Computed values

crystal, symmetry, case, method, remark, result, measured
HfSTe, -, two-dimensional (2D) nanosheet, HSE06, doubtful, electron affinity 4.49 eV, -
Si5C2Ge3, No. 119, -, LDA, doubtful: it includes the strain energy of another functional's geometry, formation energy 0.31 eV/atom, -
CrB-type VB, Cmcm, "(001) surface, 5.9 Å film", PBE, -, density of states within about 0.2 eV of the Fermi level 0.509 states/eV per atom, -
ZnCdSeTe, No. 156, "neutral V_{Zn} defect, 36-atom supercell, elemental reference states", LDA, doubtful: it includes the strain energy of another functional's geometry, formation energy 2.14 eV, -
WZ aluminum arsenide, -, -, PBE+D3(BJ), -, computed band gap 1.85 eV, AlAs (F-43m): band gap 2.16 eV
ZrMo2N3, Cmc21, -, MACE-MPA-0 (machine-learned potential), without LO-TO splitting, highest zone-center phonon frequency 574 cm-1, -
TiZrSi2, No. 31, "neutral Ti_{Zr} defect, 32-atom supercell, elemental reference states", PBE, -, formation energy 0.47 eV, -
NiPt2CoSi2(11-20) surface, No. 160, 5.8 Å slab, PBE, -, work function 4.98 eV, -
GaS, R-3m, "sheet, 4 layers", PBEsol+D3(BJ), -, ionization energy 5.62 eV, GaS (P63/mmc): ionisation energy 6.5 eV (ultraviolet photoemission in ultrahigh vacuum)
cubic indium phosphide, No. 216, -, MACE-MPA-0 (machine-learned potential), -, longitudinal speed of sound in a polycrystal 4.856 km/s; transverse speed of sound in a polycrystal 2.510 km/s; elastic Debye temperature 279.8 K, "longitudinal speed of sound 5.13 km/s, transverse speed of sound 3.1 km/s (zincblende, 300 K), Debye temperature 321 K (zincblende, 0 K)"
ZnBe5O6, No. 8, "neutral V_{Be} defect (site 5 of 5), supercell of 36 atoms", PBEsol+D3, -, net spin moment of the cell 2 μB; largest spin moment on one atom 0.318 μB, -
β-silicon nitride(0001) surface, -, 5.9 Å slab, HSE06@PBE, -, ionization energy 7.05 eV, -
cesium hafnium chloride, No. 225, "Te_{Cl} defect, substitution level 1/24", PBE, -, net spin moment of the cell 1 μB; largest spin moment on one atom 0.426 μB, -
monoclinic InGaO3, C2/m, "(100) surface, 12.7 Å film", PBE, -, ionization energy 6.60 eV, -
Ba4SeS3, No. 221, -, PBE, -, bulk modulus 40 GPa, -
TaHfCN, No. 160, "neutral C_{N} defect, supercell of 28 atoms", rSCAN, -, density of states within about 0.4 eV of the Fermi level 0.263 states/eV per atom, -
GaAlN2, Cm, "(010) surface, 6.3 Å film", MACE-MPA-0+D3(BJ) (machine-learned potential), -, surface energy 2.23 J/m2, -
In2PAs, No. 156, -, PBEsol, -, volume 26.8 Å³/atom, -
Zn2SeTe, R3m, "(11-20) surface, 8.3 Å film", r2SCAN, -, electron affinity 3.47 eV, -
NiCoRuSi6(100) surface, No. 44, 3.8 Å slab, LDA, -, work function 4.78 eV, -
InPdLi2, No. 216, "Pb_{In} defect, substitution level 1/8", PW91, doubtful: it includes the strain energy of another functional's geometry, substitution energy 0.20 eV, -
Si5C3, -, two-dimensional (2D) nanosheet, PBEsol, -, ionization energy 4.91 eV, -
ZnCdIn4O8, F-43m, -, PBEsol, -, mean electron effective mass 0.15 m_e, -
Be2RbBO3F2, No. 155, "neutral V_{B} defect, 36-atom supercell, elemental reference states", PET-OMat-S+D3(BJ) (machine-learned potential), -, formation energy 11.31 eV, -